At the GGA-PBE level, CrSi3P3 [#4] shows a largest spin moment on one atom of 2.600 μB.
At the HSE06 hybrid DFT level, an atomically thin sheet of LaNdSe6 (lattice parameters set to NdLaTe6 values) shows a largest spin moment on one atom of 3.007 μB.
According to HSE06 hybrid DFT, stannite-type FeCu2GeSe4 (lattice parameters set to Cu2FeSnSe4 values) has a largest spin moment on one atom of 3.547 μB.
According to GGA-PBEsol, CuGdSb [#194] has a largest spin moment on one atom of 6.971 μB.
According to rev-vdW-DF2, MnPS3 [C2/m] (-1.5% uniaxial strain along [010]) has a largest spin moment on one atom of 4.146 μB, an energy relative to the unstrained cell of 1.338 meV/atom and a uniaxial stress, positive in tension of -1.379 GPa. Experimentally, unstrained MnPS3 (C2/m) has an ordered moment of 4.43 μB (for Mn, by neutron diffraction).
At the GGA-PBEsol level, GaMo4Se4S4 [#8] (-2.25% strain along [001], no Poisson relaxation) shows a largest spin moment on one atom of 0.122 μB, an energy relative to the unstrained cell of 5.054 meV/atom and a uniaxial stress, positive in tension of -3.938 GPa.
At the vdW-DF-C09 level, MnCdSSe [#156] (ferromagnetic) shows a largest spin moment on one atom of 4.530 μB.
At the r2SCAN meta-GGA level, GaCrBa2O5 [#74] shows a largest spin moment on one atom of 2.860 μB.
According to rSCAN, a sheet of Ge2MoCrTe6 (+2% uniaxial strain in its plane, at right angles to a shortest lattice vector) has a largest spin moment on one atom of 3.087 μB.
According to PBE0, Mn3CdSe4 [#156] (+2.4% biaxial strain in (0001), no Poisson relaxation) has a largest spin moment on one atom of 4.557 μB.
At the RPBE level, Ti2Cl3I3 [#6] (uniaxial [010] strain of +2.25%) shows a largest spin moment on one atom of 0.000 μB.
According to r2SCAN meta-GGA, Cr3V4LuO12 [#12] has a largest spin moment on one atom of 3.610 μB.
At the GGA-PBE level, LaCo2Zn [P63/mmc] shows a largest spin moment on one atom of 1.020 μB.
At the HSE06 hybrid DFT level, a sheet of CuClBr shows a largest spin moment on one atom of 0.467 μB.
According to PBE+U, VMnTl2F7 [#74] has a largest spin moment on one atom of 4.690 μB.
According to rev-vdW-DF2+U, MnZnTe2 [Cm] (-0.75% biaxial strain in the (010) plane) has a largest spin moment on one atom of 4.520 μB.
According to r2SCAN meta-GGA, NdOI [#129] (at p = 4 GPa) has a largest spin moment on one atom of 2.674 μB.
At the PBE+U level, LiLaV3O8 [P3] shows a largest spin moment on one atom of 1.030 μB.
At the GGA-PBE level, an atomically thin sheet of Bi2MnS2Te2 shows a largest spin moment on one atom of 4.255 μB.
According to PBE+U, CrLiSi2O6 [#15] (↑↓↑↓ spin stacking of (001) planes) has a largest spin moment on one atom of 2.961 μB. Experimentally, CrLiSi2O6 (P21/c) has an ordered moment of 2.06 μB (for Cr, by neutron diffraction).
At the GGA-PBE level, γ′-Co3Ti (at p = 16 GPa) (remark: doubtful) shows a largest spin moment on one atom of 0.007 μB.
According to HSE06 hybrid DFT, FeTaO4 [P2/c] has a largest spin moment on one atom of 4.252 μB. In the lab, FeTaO4 (P42/mnm) shows an ordered moment of 2.96 μB (for Fe, 77 K).
According to GGA-PBE, Cr4YAs2 [#58] has a largest spin moment on one atom of 0.000 μB.
At the HSE03 level, yttrium orthoferrite (YFeO3) [#221] shows a largest spin moment on one atom of 3.965 μB.
At the PBE+U level, Zn2Fe3NiO8 [R-3m] shows a largest spin moment on one atom of 4.270 μB.
At the AM05 level, NbCrS2O10 [#75] shows a largest spin moment on one atom of 2.417 μB.
At the PBE+U level, silver chromium disulfide (AgCrS2) [#160] (uniaxial [0001] strain of -1%) shows a largest spin moment on one atom of 3.132 μB. When unstrained AgCrS2 (R3m) is measured, the ordered moment is 2.66 μB (for Cr, 1.5 K, neutron powder diffraction).
According to r2SCAN meta-GGA, Ni2LiSbO4 [#129] has a largest spin moment on one atom of 0.940 μB.
According to r2SCAN meta-GGA, Cr2BaB2O7 [#5] has a largest spin moment on one atom of 2.730 μB.
At the PBE+U level, Mn2MgRb3F9 [#194] shows a largest spin moment on one atom of 4.670 μB.
According to GGA-PBEsol, Ti2NbHfO8 [#65] has a largest spin moment on one atom of 0.219 μB.
According to HSE06 hybrid DFT, an atomically thin sheet of chromium(III) oxychloride (CrOCl) has a largest spin moment on one atom of 2.931 μB.